First-principles data

CdSnO3 (space group R32), +1.6% biaxial strain in the (11-20) plane by PBE0@PBE => calculated smallest direct gap 2.670 eV [experiment: unstrained CdSnO3 (Pnma): band gap = 3.0 eV (powder)]
HgZn₃S₂Se₂ (space group Pmm2, orthorhombic) by HSE06@PBE => calculated smallest direct gap 1.501 eV
epsilon-InSe by B3PW91 => calculated smallest direct gap 1.351 eV [experiment: band gap = 1.31 eV (4 K, near-band-edge photoluminescence peak)]
spinel In₂CdSe₄ by SCAN => calculated smallest direct gap 0.551 eV [experiment: In2CdSe4 (α, P-42m): smallest direct gap = 1.65 eV (thermoreflectance)]
SiGe₃O₈ (space group C2, monoclinic) by PBE => calculated smallest direct gap 3.636 eV
Ti₂SrBaO₆ (space group R3m, rhombohedral) by r²SCAN => calculated smallest direct gap 2.614 eV [experiment: Ti2SrBaO6 (alloy, Pm-3m): smallest direct gap = 3.96 eV (film, optical transmittance)]
InGa₇P₈ (space group P3m1, trigonal) by r²SCAN => calculated smallest direct gap 1.287 eV
Ti₂La₂O₇ (space group Cmc2₁, orthorhombic), -3.6% uniaxial deformation along [010] by PBE+rVV10L => calculated smallest direct gap 2.851 eV [experiment: unstrained Ti2La2O7 (monoclinic perovskite, P21): band gap = 3.8 eV]
HfPI (space group P3m1, trigonal) by HSE06 => calculated smallest direct gap 2.707 eV
2H delafossite InCuO₂, +1.6% (112̄0) biaxial strain by HSE06 => calculated smallest direct gap 2.270 eV
Al₈P₃As₅ (space group R3m, rhombohedral), +1% (0001) biaxial strain by PBEsol => calculated smallest direct gap 1.872 eV
SnI₂, 2D form by HSE06 => calculated smallest direct gap 3.061 eV